Simulation summary

Compound  Space group  Case  Method  Computed lowest direct bandgap [eV]  lab value
beta-beryllium monoxide  -  +1.2% biaxial strain in the (100) plane  TASK  9.419  unstrained BeO (wurtzite, P63mc): band gap 10.59 eV
lithium aluminium chloride  I-4, no. 82  -  PBE0  8.225  -
RaSnO3  Pm-3m  -  OFR2  0.816  -
Ga2O3  Ia-3  at 1.5 GPa  HSE06  4.506  Ga2O3 (β, C2/m) at ambient pressure: smallest direct gap 4.9 eV (ARPES)
zircon-type scandium orthovanadate  I41/amd, no. 141  -  PBEsol  2.604  optical gap 3.49 eV (77 K, lowest band of the luminescence excitation spectrum)
AlBAs2  P-4m2, no. 115  +1.6% uniaxial strain along [001], other dimensions held  TPSSh  1.394  -
CsKAuAs  Ama2, no. 40  on the lattice of RbKAuAs  PBEsol  1.104  -
K2HgSiSe4  I-42m  -2.4% uniaxial strain along [001]  M11  7.356  -
Ga3AlPSb3  Amm2  on the lattice of Ga3AlPAs3  HISS  0.887  -
KScO2  R3m, no. 160  -  HSE06  6.066  -
rocksaline MgMoN2  -  +2.4% biaxial strain in the (11-20) plane  HSE03  2.097  -
ordered Cd0.5Zn0.5SnAs2  I-4, no. 82  at 4.5 GPa  PBE0-1/3  1.941  -